First-principles data

When La2Zn5Al3 (P-4m2) (at 4.5 GPa) is calculated with HSE06 hybrid DFT, the V/N is 19.2 Å^3/atom.
When C10H14O4Pt (P-1, triclinic) is calculated with optB88-vdW (remark: doubtful), the CBM effective mass is 2.79 mₑ.
In experiments on SnS (Pnma), the shear modulus is 23.1 GPa (at room temperature, from the speeds of sound, on a sintered polycrystal), the Young's modulus is 39.6 GPa (ultrasonic pulse echo) and the Poisson's ratio is 0.251 (polycrystal, 97% dense, ultrasonic longitudinal and transverse speeds). We ran r²SCAN+rVV10 on tin(II) sulfide (SnS) (P21/m, monoclinic) and found that its Hill shear modulus is 20.58 GPa, its E_Hill is 51.14 GPa and its ν (Hill average) is 0.242.
When BaI2MgS2Sr (Cmcm, orthorhombic) is calculated with vdW-DF-cx, the hole effective mass mh* harmonically averaged over directions is 0.809 mₑ.
We ran r²SCAN+SOC on CoPt3Si4Sr2 (P-4m2, tetragonal) and found that its magnetic moment is 0.11 μB/atom.
When In5GaP3Sb3 (P3m1) is calculated with DFT-LDA (remark: doubtful: it includes the strain energy of another functional's geometry), the enthalpy of formation is -0.09 eV per atom.
We ran DFT-LDA on Pt2S2Se4Sn (P3m1, trigonal) (+1.5% strain along [0001], no Poisson relaxation) and found that its density of states within about 0.2 eV of the Fermi energy is 0.110 states/eV per atom.
When Gd3Pt2AuIn3 (P-62m) is calculated with HSE06 hybrid DFT, the enthalpy of formation is -1.00 eV per atom.
We ran r2SCAN meta-GGA on Mo4Nb2Ta3 (P-3m1, trigonal) and found that its enthalpy of formation is -0.15 eV per atom.
We ran DFT (PBEsol) on CoFeSn2Zr2 (P4212, tetragonal) and found that its magnetic moment is 0.21 μB/atom.
We ran DFT (PBEsol) on Cd4PbSe5 (Imm2, orthorhombic) (-4.5% [001] uniaxial strain) and found that its CBM effective mass is 0.55 mₑ.
We ran HSE06 hybrid DFT on YAl2GaN4 (Cmmm) and found that its theoretical density is 5.464 g/cm^3, its mean nearest-neighbour distance is 2.112 Å, its lattice parameter along the a axis is 6.129 Å, its cell parameter along the b axis is 8.592 Å, its unit-cell edge length c is 3.100 Å and its avg. NN distance at the Y site (6 neighbors) is 2.256 Å.